1. Zr2HgAl in P4/mmm: r2SCAN density of states within about 0.2 eV of the Fermi level 0.694 states/eV per atom, mean Fermi velocity 4.229 10⁵ m/s
2. monoclinic GaB3N2Sb2 in Pm: LDA density of states within about 0.2 eV of the Fermi level 0.261 states/eV per atom
3. cubic Cu3As in Pm-3n: r2SCAN (remark: doubtful) density of states within about 0.2 eV of the Fermi level 0.212 states/eV per atom
4. hexagonal MnCo3 in P-6m2: OFR2 (remark: doubtful) density of states within about 0.2 eV of the Fermi level 1.199 states/eV per atom, mean Fermi velocity 2.891 10⁵ m/s, spin polarisation near the Fermi level -2.93 %, largest spin moment on one atom 1.605 μB; vs observed: Co0.75Mn0.25 (alloy, Fm-3m): ordered moment = 0.6 μB (for Co, average moment)
5. TiCo2Al2 in R3m, -3% uniaxial strain along [0001], other dimensions held: r2SCAN density of states within about 0.2 eV of the Fermi level 0.801 states/eV per atom, spin polarisation near the Fermi level -37.53 %, largest spin moment on one atom 0.987 μB
6. CaCoNiGa2 in P42/mmc, on the lattice of CaCoNiSi2: r2SCAN density of states within about 0.2 eV of the Fermi level 0.480 states/eV per atom
7. monoclinic Pt2CuAl4 in C2/m, cell parameters taken from Ni2CuAl4: HSE06 density of states within about 0.2 eV of the Fermi level 0.233 states/eV per atom
8. Mg2Pt4B in Cmmm: r2SCAN density of states within about 0.2 eV of the Fermi level 0.285 states/eV per atom
9. tetragonal Hf2PdSi2 in P4/mbm: BEEF-vdW density of states within about 0.2 eV of the Fermi level 0.346 states/eV per atom
10. hexagonal CsNbCl3 in P63/mmc, cell parameters taken from CsVCl3: PBEsol+SOC (remark: doubtful: the k-mesh, or the interpolation on it, may be too coarse) density of states within about 0.2 eV of the Fermi level 0.606 states/eV per atom
11. hexagonal MgCuSe2 in P-6m2: LDA density of states within about 0.2 eV of the Fermi level 0.422 states/eV per atom, mean Fermi velocity 3.929 10⁵ m/s
12. tetragonal Ir3Rh5 in P4/mmm: vdW-DF-C09 density of states within about 0.2 eV of the Fermi level 1.105 states/eV per atom
13. ZrW3Si2 in Fmm2: r2SCAN density of states within about 0.2 eV of the Fermi level 0.726 states/eV per atom
14. MgZrPdIn in F-43m: r2SCAN density of states within about 0.2 eV of the Fermi level 0.415 states/eV per atom, mean Fermi velocity 5.562 10⁵ m/s, shear modulus (Hill average) 26.74 GPa, Young's modulus (Hill average) 73.85 GPa, elastic constant C11 116.3 GPa, elastic constant C12 96.99 GPa
15. Co3CuNi2 in P3m1, on the lattice of Co3PtNi2: r2SCAN density of states within about 0.2 eV of the Fermi level 0.901 states/eV per atom, spin polarisation near the Fermi level -69.49 %, largest spin moment on one atom 1.946 μB
16. orthorhombic YNiCu in Pmma: WC density of states within about 0.2 eV of the Fermi level 0.651 states/eV per atom